Task: estimate the r2SCAN+D3(BJ) result for In₆P₅As (C222, no. 21) (under biaxial strain of +1.2% in the (001) plane).
Answer: hole mass (harmonic mean over directions) 0.134 m_e

Task: estimate the MS2 result for NbMoGa₁₀ (R-3, no. 148) (remark: doubtful: it includes the strain energy of another functional's geometry).
Answer: formation energy -0.20 eV/atom

Task: estimate the r2SCAN+rVV10 result for ordered Sn₀.₅Ge₀.₅O (P4/nmm, no. 129) (under biaxial strain of -0.8% in the (001) plane).
Answer: hole mass (harmonic mean over directions) 0.958 m_e, energy relative to the unstrained cell 1.558 meV/atom and mean in-plane stress, positive in tension -1.874 GPa

Task: estimate the MACE-MPA-0+D3(BJ) (machine-learned potential) result for ScTaO4 (Cmc21) (+2.4% uniaxial strain along [100]).
Answer: energy relative to the unstrained cell 3.879 meV/atom and uniaxial stress, positive in tension 4.212 GPa

Q: What does GGA-PBE give for AuCu3-type YIn₃?
A: The density of states within about 0.2 eV of the Fermi level is 0.464 states/eV per atom, the shear modulus (Hill average) is 25.18 GPa, the Young's modulus (Hill average) is 65.38 GPa, the elastic constant C11 is 85.21 GPa, the elastic constant C12 is 38.32 GPa and the elastic constant C44 is 26.41 GPa.

Q: What does MACE-MPA-0 (machine-learned potential) give for AuGaBi₂ (P4/mmm, no. 123)?
A: The formation energy is 0.07 eV/atom.

Task: estimate the GGA-PBE result for a 2D slab of GeSb₂SeTe₃ (+2% uniaxial strain along the shortest lattice vector) (remark: doubtful).
Answer: electron affinity 5.31 eV

Task: estimate the GGA-PBE result for CdSnSTe (R3m, no. 160).
Answer: lowest optical phonon at the zone centre (negative if imaginary) 58.29 cm⁻¹

As measured, BN (hexagonal (h-BN), P63/mmc) has a smallest direct gap of 6.4 eV (film, 300 K, photocurrent spectroscopy).
Q: What does vdW-DF-cx give for hexagonal boron nitride?
A: The theoretical smallest direct gap is 3.165 eV.

As measured, Hf0.5Zr0.5O2 (ferroelectric orthorhombic, Pca21) has a static permittivity of 40 (film, 10 nm, C-V measurement).
Task: estimate the GGA-PBEsol result for ordered Hf₀.₅Zr₀.₅O₂ (P-4m2, no. 115).
Answer: static dielectric constant 55.3

Q: What does WC give for ordered Hf₀.₂₅Ti₀.₇₅Si (P2₁/m, no. 11)?
A: The density of states within about 0.4 eV of the Fermi level is 0.380 states/eV per atom.

Task: estimate the r2SCAN meta-GGA result for hafnium silicon telluride (P4/nmm, no. 129).
Answer: density of states within about 0.2 eV of the Fermi level 0.159 states/eV per atom

Q: What does GGA-PBEsol give for rock-salt yttrium nitride (Fm-3m, no. 225)?
A: The shear modulus (Hill average) is 130.5 GPa, the Young's modulus (Hill average) is 312.6 GPa, the elastic constant C11 is 353.1 GPa, the elastic constant C12 is 81.94 GPa, the elastic constant C44 is 127.3 GPa and the Poisson's ratio (Hill average) is 0.198.

Task: estimate the SevenNet-l3i5 (machine-learned potential) result for CsCu₂Cl₃ (Cmcm, no. 63) (+4.5% equibiaxial strain in (001), other strain components zero).
Answer: energy relative to the unstrained cell 7.003 meV/atom and mean in-plane stress, positive in tension 0.775 GPa

Q: What does r2SCAN meta-GGA give for ordered Hf₀.₇₅Ti₀.₂₅C (Pmmm, no. 47)?
A: The volume is 11.9 Å³/atom.

Task: estimate the AM05 result for ScZnAlO₄ (R3m, no. 160) (under biaxial strain of -3% in the (0001) plane).
Answer: mean electron effective mass 0.42 m_e

Task: estimate the non-SCC DFTB (tight binding) result for 2H-silicon carbide (P6₃mc, no. 186) (under biaxial strain of +0.75% in the (0001) plane).
Answer: lowest optical phonon at the zone centre (negative if imaginary) 271.4 cm⁻¹

Task: estimate the GGA-PBEsol result for HfV₃Si₄ (Pm, no. 6).
Answer: density 6.585 g/cm³, mean distance to the nearest neighbour 2.453 Å, lattice constant a 4.891 Å, lattice constant b 3.677 Å, lattice constant c 6.223 Å and β of the conventional cell 91.46 °

Q: What does GGA-PBEsol give for a 2D slab of TiSSe (at the lattice parameters of MoSSe)?
A: The mean distance to the nearest neighbour is 2.420 Å, the height between the outermost atoms is 3.211 Å and the mean distance from the Ti site to its 6 nearest neighbours is 2.450 Å.

Q: What does PW91 give for ordered Hf₀.₅Ti₀.₅Ge (Cmmm, no. 65)?
A: The density of states within about 0.2 eV of the Fermi level is 0.444 states/eV per atom.

Q: What does PET-MAD-S 1.6 (machine-learned potential) give for ordered Ga₀.₇₅Al₀.₂₅N (Cm, no. 8) (Cm-ordered, unlike-pair fraction 42%)?
A: The volume is 11.1 Å³/atom.

When ZnS (F-43m) is measured, the band gap is 3.6 eV (β, 0 K).
Task: estimate the HSE06@PBE result for zinc-blende ZnS.
Answer: theoretical band gap 3.39 eV

Task: estimate the PET-OMat-S (machine-learned potential) result for TaW₂MoC₄ (Amm2, no. 38) (remark: without LO-TO splitting).
Answer: highest zone-center phonon frequency 655 cm-1

Q: What does PET-OMat-S (machine-learned potential) give for NaCl-type thulium arsenide (remark: without LO-TO splitting)?
A: The highest zone-center phonon frequency is 152 cm-1.